First-principles data

- Pd1 Se1 Te1 [P3m1, No. 156]: PBE+D3(BJ) density of states within about 0.2 eV of the Fermi level 0.441 states/eV per atom, mean Fermi velocity 6.279 10⁵ m/s
- GeSi3 [Pmn21], +3% biaxial strain in the (010) plane: SevenNet-l3i5 (machine-learned potential) (remark: without LO-TO splitting) highest zone-center phonon 422 cm⁻¹; vs experiment: Si0.75Ge0.25 (diamond-type random alloy, Fd-3m): highest zone-centre phonon 502 cm⁻¹ (film, 300 K, Raman scattering)
- α-aluminium arsenate: HSE06@PBE computed band gap 6.00 eV
- Al2 N1 P1 [P3m1, No. 156], +1.5% biaxial strain in the (0001) plane: r²SCAN energy relative to the unstrained cell 5.086 meV/atom, mean in-plane stress, positive in tension 3.544 GPa
- Bi2 Ge1 Sb2 Te7 [P-3m1, No. 164]: PW91 (remark: doubtful: it includes the strain energy of another functional's geometry) formation energy -0.16 eV per atom
- monoclinic hafnia [P21/c, No. 14], +3% uniaxial strain along [010]: HSE06@PBE computed smallest direct gap 5.974 eV; vs experiment: unstrained HfO2 (monoclinic, P21/c): smallest direct gap 5.61 eV (powder, 300 K, diffuse reflectance)
- HfSnO4 [P-4m2], at 20 GPa: GGA-PBEsol change in volume -8.562 %
- ordered In0.5Ga0.5N [R3m, No. 160]: HSE06@PBE computed smallest direct gap 1.185 eV; vs experiment: In0.5Ga0.5N (alloy, wurtzite, P63mc): band gap 1.75 eV (film, 295 K, optical absorption)
- cubic Laves phase CaNi2, at 1.5 GPa: LDA (VWN) density of states within about 0.2 eV of the Fermi level 0.910 states/eV per atom
- Nb1 O10 Ta1 V2 [Pm, No. 6]: GGA-PBEsol (remark: doubtful) electron effective mass 1.65 electron masses
- TaNb2N3 [Cm], -2.4% biaxial strain in the (001) plane, other dimensions held: GGA-PBEsol density of states within about 0.2 eV of the Fermi level 0.093 states/eV per atom, energy relative to the unstrained cell 35.14 meV/atom, mean in-plane stress, positive in tension -22.99 GPa
- Se1 Te1 Zr1, atomically thin sheet, -1% biaxial strain in its plane: GGA-PBEsol computed band gap 0.00 eV
- Al2 Co1 Cu2 [R3m, No. 160]: SevenNet-l3i5 (machine-learned potential) shear modulus (Hill average) 53.88 GPa, Young's modulus (Hill average) 146.2 GPa, elastic constant C11 242.6 GPa, elastic constant C12 142.3 GPa, elastic constant C13 112.7 GPa, elastic constant C33 308.4 GPa
- SiO2 (silicon dioxide) [P6222, No. 180]: r²SCAN lattice constant a 5.062 Å, lattice constant c 5.544 Å, density 2.433 g/cm³, mean distance to the nearest neighbour 1.609 Å; vs experiment: a = 5.01, c = 5.47 Å (β-quartz, high-temperature phase), density 2.53 g/cm³ (β-quartz, high-temperature form)
- wurtzite mercuric telluride [P63mc, No. 186]: BLYP computed band gap 0.00 eV; vs experiment: HgTe (F-43m): band gap 0.0 eV (300 K)
- Ag2 Hg1 Sr1 [Cmcm, No. 63], +1.2% uniaxial strain along [001]: GGA-PBE density of states within about 0.2 eV of the Fermi level 0.410 states/eV per atom, energy relative to the unstrained cell 0.357 meV/atom, uniaxial stress, positive in tension 0.330 GPa